formula & symmetry & experimental value & theory & result \\
\hline
FeMg₃O₄ & P2₁/m, No. 11 & - & r2SCAN+U & elastic tensor component C46 -1.6 GPa \\
NpCaBa₂S₆ & P2₁/c, No. 14 & - & r2SCAN+rVV10 & hole eff. mass (b direction) 4.7 m_0; effective hole mass along a direction tilted 7° from the c axis 8.1 m_0; valence-band hole effective mass at an angle of 7° to the reciprocal axis a* 24 m_0 \\
TiSe2 & P-3c1 & TiSe2 (P-3m1): plasma energy 0.992 eV (single crystal, in the basal plane, 300 K, Drude-Lorentz fit to infrared reflectance) & r2SCAN+rVV10 & intraband plasma frequency 0.47 eV; rms Fermi velocity ⟨v_F²⟩^(1/2) 1.77 ×10⁵ m/s; resistivity–mean free path product (ρλ) 441 ×10⁻¹⁶ Ω m²; lowest plasma frequency ωp 0.33 eV; maximum Drude plasma frequency 0.53 eV; ρ × λ (best axis) 362 ×10⁻¹⁶ Ω m² \\
CsAu(SeO4)2 & C2/m & - & DFT-r2SCAN & elastic tensor component C46 5.7 GPa \\
GaAu₂Sc₂ & P4/mbm, No. 127 & - & DFT-r2SCAN & spectral extent of optical hyperbolicity 0.00 eV; interband ε2 averaged over 800–2500 nm 39 \\
DyErSe2Br2 & Pmm2 & - & r2SCAN+rVV10 & first-neighbor distance r(Er–Br) 2.78 Å; first-neighbor distance r(Dy–Br) 2.80 Å; first-neighbor distance r(Dy–Se) 2.81 Å; first-neighbor distance r(Er–Se) 2.81 Å \\
Co₈O₁₆As₃ & C2/m, No. 12 & - & r2SCAN+U & elastic tensor component C11 216 GPa; elastic tensor component C12 97.1 GPa; elastic tensor component C13 98.6 GPa; elastic tensor component C22 198 GPa; elastic tensor component C23 94.2 GPa; elastic tensor component C33 230 GPa \\
BiRhBa₃ & Pm3̄m, No. 221 & - & r2SCAN+rVV10 & ratio of absorption cross-section to particle volume for a small sphere suspended in water at wavelengths of 400 to 700 nm 17 μm²/μm³; ratio of absorption cross-section to particle volume for a small sphere suspended in water at wavelengths of 700 to 1350 nm 4.7 μm²/μm³ \\
PdCm2O4 & Cmce & - & DFT-r2SCAN & ΔHf -2.69 eV per atom \\
Li3Pd2Ga3 & R3m & - & DFT-r2SCAN & first-neighbor distance r(Li–Ga) 2.55 Å; first-neighbor distance r(Pd–Ga) 2.59 Å; NN Li–Li separation 2.62 Å \\
Ag₃Ca₂Ba₃ & Cmcm, No. 63 & - & DFT-r2SCAN & volume per atom 37.4 Å³ per atom \\
Al₂CTe & I4̄2d, No. 122 & - & r2SCAN shifted to the HSE06 gap & index of refraction at 589 nm for light polarized perpendicular to the c-axis 3.14; index of refraction for c-polarized light (589 nm) 2.95 \\
NiSr₂AsO₆ & Fm3̄m, No. 225 & - & r2SCAN+U & electric field gradient Vzz at Sr 0.00 ×10²¹ V/m²; electric field gradient Vzz at Ni 0.00 ×10²¹ V/m²; electric field gradient Vzz at As 0.00 ×10²¹ V/m²; electric field gradient Vzz at O 9.69 ×10²¹ V/m²; EFG asymmetry (O) 0.00; O NQCC (absolute value) 6.00 MHz \\
Rh₄Ni & R3̄m, No. 166 & - & DFT-r2SCAN & nickel site moment 0.90 μB \\
La₂CaO₄ & Fd3̄m, No. 227 & - & DFT-HSE06 & theoretical band-gap energy 5.27 eV \\
AlZnRh₄Sc₂ & P4/mmm, No. 123 & - & DFT-r2SCAN & electric field gradient Vzz at Al -0.11 ×10²¹ V/m²; EFG asymmetry (Al) 0.00; Al NQCC (absolute value) 0.395 MHz; highest ν_NQR(Al) 0.118 MHz \\